Crystal  Space group  Case  Functional  Remark  Result  expt.
Mg7NiO8  P4/mmm  -  PBEsol+SOC  doubtful: the moment doesn't fit the electron count, so bands are partly filled on this k-mesh  maximum site-projected spin moment 1.062 μB; highest atom-resolved orbital moment mL in absolute value 0.086 μB  -
Mg4IrRhSn2  P-6m2  -  r²SCAN  -  electronic density of states near the Fermi level (within about 0.4 eV) 0.378 states/eV per atom  -
orthorhombic EuI2  Pbca  -  HSEsol  -  calculated energy gap 3.29 eV  -
LiBrF4  I-4  neutral v_F defect, 48-atom supercell, referenced to the pure elements  r²SCAN  -  formation enthalpy 2.44 eV  -
Zr2Al3 (1 1 0)  P4/m  thickness t = 9.4 Å  r2SCAN+D3(BJ)  -  calculated energy gap 0.00 eV  -
Be12Au  I4/mmm  Cu substituting for Au, 1 in 4  HSE06  -  ΔE_sub 0.33 eV  -
KBrF6  R-3m  Na_K defect, substitution level 1/8  PET-OMat-S (machine-learned potential)  -  ΔE_sub 0.82 eV  -
D022 NbAl3  I4/mmm  Ge substituting for Al (site 2 of 2), 1 in 27  HSE06  doubtful: it includes the strain energy of another functional's geometry  ΔE_sub 0.67 eV  -
BaMoO4  P21/m  -  PBEsol  -  calculated Eg (direct) 4.094 eV  BaMoO4 (I41/a): band gap 4.43 eV (Urbach fit of absorption edge)
AgMnTiS4  Imma  Zr_Ti defect, substitution level 1/4  PBEsol+DMFT  -  long-time d-shell moment in the paramagnet (maximum over sites) 3.440 μB; largest instantaneous d-electron local moment 3.640 μB  -
Nb5W2Mo5  C2/m  neutral Mo vacancy (next to 2 Mo and 6 Nb), 36-atom cell, from the pure elements  optB88-vdW  doubtful: it includes the strain energy of another functional's geometry  formation enthalpy 3.21 eV  -
CoAg (10-10)  P-3m1  thickness t = 4.7 Å  MACE-MPA-0 (machine-learned potential)  -  surface energy γ 1.06 J/m²  -
CaPt2GaSn (1 0 1)  P4/nmm  thickness t = 7.9 Å  r2SCAN+SOC  doubtful: it includes the strain energy of another functional's geometry  surface energy γ 0.93 J/m²  -
Na2PtS2 (0 1 0)  Immm  thickness t = 13.2 Å  r²SCAN  -  surface energy γ 0.44 J/m²  -
VCr8 (1 0 0)  I4/mmm  thickness t = 8.5 Å  r²SCAN  -  average nearest-neighbor distance 2.350 Å; distance between the top and bottom atomic planes of the slab 7.113 Å  -
Y4CNSe2  P2/m  -  LDA  -  electronic density of states near the Fermi level (within about 0.4 eV) 0.251 states/eV per atom  -